DFT results

| crystal | space group | theory | volume per atom [Å³/atom] | experiment |
|---|---|---|---|---|
| NaSe (sodium diselenide) | P$\bar{6}$2m, #189 | DFT-HSE06 | 26 | - |
| KSiF$_{5}$ | P6$_{3}$/mmc, #194 | DFT-PBE | 29 | - |
| Cs$_{4}$HgP$_{2}$ | R$\bar{3}$m, #166 | DFT-PBE | 46 | - |
| LiFe$_{6}$Ge$_{6}$ | P6/mmm, #191 | DFT-PBE | 13 | - |
| SrBi$_{2}$O$_{4}$ | P4/mmm, #123 | r2SCAN+rVV10 | 21 | - |
| Co$_{4}$Fe$_{5}$Ge$_{3}$O$_{16}$ | Cm, #8 | r2SCAN+U | 11 | - |
| LaGdBe2O5 | P-1 | DFT-r2SCAN | 11 | - |
| RbNaSnS$_{2}$ | Pnma, #62 | r2SCAN+rVV10 | 29 | - |
| SbAsO$_{3}$ | P2$_{1}$/c, #14 | DFT-r2SCAN | 18 | volume 16.33 Å³/atom (diffraction) |
| KSi$_{2}$BO$_{6}$ | P1, #1 | DFT-r2SCAN | 13 | KSi2BO6 (P212121): volume 12.23 Å³/atom (diffraction) |
| AgCuO2 | R-3m | DFT-r2SCAN | 12 | volume 12.39 Å³/atom (diffraction) |
| CeZrAs$_{4}$ | P4mm, #99 | DFT-r2SCAN | 21 | - |